Simulation summary

PET-OMAD-S+D3(BJ) (machine-learned potential) predicts that Ga4TeSeS2 (Cm) (+2% biaxial strain in the (100) plane) has an energy difference ΔE with respect to the unstrained lattice of 6.349 meV/atom and a direction-averaged in-plane stress σ_ip (positive for tension) of 2.102 GPa. PBEsol gives Rh3Al (P4/mbm) (at the lattice parameters of Pd3Al) a density of electronic states g(E) within roughly 0.4 eV on either side of the Fermi level of 0.981 states/eV per atom. optB88-vdW gives SnGe3Si6 (I-4m2) a formation enthalpy of 0.1 eV/atom. Experiment gives unstrained BeS (cubic, F-43m) a density of 2.36 g/cm³ (298 K). r²SCAN gives zinc-blende beryllium sulfide (F-43m) (+1% [110] uniaxial strain) a ρ of 2.344 g/cm^3, a mean nearest-neighbor separation of 2.110 Å, a min. Be–1NN distance of 2.110 Å, a d_max from Be to its first coordination shell of 2.119 Å and a mean lateral strain ε_lat of -0.201 %. PET-OMat-S (machine-learned potential) gives Pd2B (P63/mmc) (remark: without LO-TO splitting) a maximum zone-center phonon frequency (no LO-TO splitting) of 520 cm-1. HSE12 gives SrPtZn (P6_3/mmc) (at the lattice parameters of BaPtZn) a lowest Γ-point phonon frequency excluding acoustic modes (imaginary reported as negative) of 42.67 cm-1. PBEsol gives Ca4O3F2 (C2/m) an elastic Debye temperature θ_D of 510.9 K. r²SCAN gives Nd3InN (Pm-3m) a formation enthalpy of -0.9 eV/atom. r²SCAN gives P4Se3 (R-3m) a computed energy gap of 0.0 eV. r2SCAN+SOC predicts that Y3LuZr2P6 (Amm2) has a computed energy gap of 0.0 eV. Experimentally, SnS2 (P-3m1) has a band gap of 2.22 eV (single crystal, n-type, grown by chlorine vapor transport). HSE06 gives tin disulfide (SnS2) (R-3m) a computed energy gap of 2.0 eV. r²SCAN predicts that SnPb3O6 (R3) has a bulk modulus B of 26 GPa. r²SCAN predicts that WNi2 (P6/mmm) has a ρ of 13.82 g/cm^3, a mean nearest-neighbor separation of 2.408 Å, a lattice constant a of 4.063 Å, a lattice constant c of 2.532 Å and a mean bond length between the W site and its 14 nearest neighbours of 2.647 Å. rVV10 gives CaYTiPt2 (I-4m2) (remark: doubtful: it includes the strain energy of another functional's geometry) a formation enthalpy of -0.7 eV/atom. HSE06 predicts that CaGeO3 perovskite (Pnma) (-1.5% biaxial strain in the (100) plane) has a computed minimum direct energy gap of 4.294 eV. r²SCAN predicts that AgCuAl2Te4 (I-4) (+3% biaxial strain in the (100) plane) has an average volume per atom of 30 Å³/atom. PBEsol predicts that Sr3BaS4 (P4/mmm) has a computed energy gap of 2.1 eV. HISS+SOC gives Zn4SeTe3 (I-42m) an average volume per atom of 27 Å³/atom. r2SCAN+D3(BJ) predicts that Ga2AlAs3 (Cmc2_1) (remark: doubtful: it includes the strain energy of another functional's geometry) has a formation enthalpy of -0.5 eV/atom. Experimentally, SnS (Pnma) has a volume of 24.31 Å³/atom (diffraction). LDA predicts that α-tin monosulfide (Pnma) has an average volume per atom of 23 Å³/atom. r2SCAN+D3(BJ)-ATM predicts that BeZn3STe3 (R3m) (remark: without LO-TO splitting) has a maximum zone-center phonon frequency (no LO-TO splitting) of 433 cm-1. r²SCAN gives CaPb2SnTe4 (P4/mmm) (-1.2% equibiaxial strain in (001)) a (001) out-of-plane strain of 0.172 %. r²SCAN gives W2Al (I4/mcm) a formation enthalpy of 0.2 eV/atom. HSE06 gives CaMgPd2O6 (Amm2) (remark: without LO-TO splitting) a maximum zone-center phonon frequency (no LO-TO splitting) of 717 cm-1. HISS predicts that Sn3Pb6Si (R3m) has a computed energy gap of 0.0 eV. optB88-vdW gives RuAsSe (P2_1/c) an average volume per atom of 18 Å³/atom. r²SCAN gives Gd3RhZn2 (P4/mmm) a density of electronic states g(E) within roughly 0.2 eV on either side of the Fermi level of 0.602 states/eV per atom, a spin polarization near E_F of -2.07 %, a G_VRH of 28.33 GPa, a polycrystalline Young's modulus (Hill) of 75.28 GPa, an elastic modulus C11 of 111.1 GPa and an elastic modulus C12 of 58.60 GPa. MACE-MPA-0 (machine-learned potential) gives Mo3SiGe5 (C2) an average volume per atom of 15 Å³/atom. PET-MAD-S 1.6 (machine-learned potential) predicts that CsZnTlH4 (I4mm) has a formation enthalpy of 0.0 eV/atom. r²SCAN gives Cu3In (Pm-3m) (at the lattice parameters of Ag3In) a density of electronic states g(E) within roughly 0.2 eV on either side of the Fermi level of 0.348 states/eV per atom, a ⟨v_F⟩ of 10.67 10⁵ m/s, a ħω_p (directional average) of 8.043 eV and a ⟨ρλ⟩ (orientational average) of 8.898 10⁻¹⁶ Ω m². r²SCAN predicts that GaPOS3 (P1) (-2.4% [001] uniaxial strain) has a lattice constant a of 5.233 Å, a b of 5.619 Å, a lattice constant c of 5.543 Å, a ρ of 2.838 g/cm^3, a mean nearest-neighbor separation of 1.855 Å and a min. S–1NN distance of 2.039 Å. MACE-MPA-0 (machine-learned potential) predicts that Ga4C3 (R-3m) has a formation enthalpy of 0.5 eV/atom.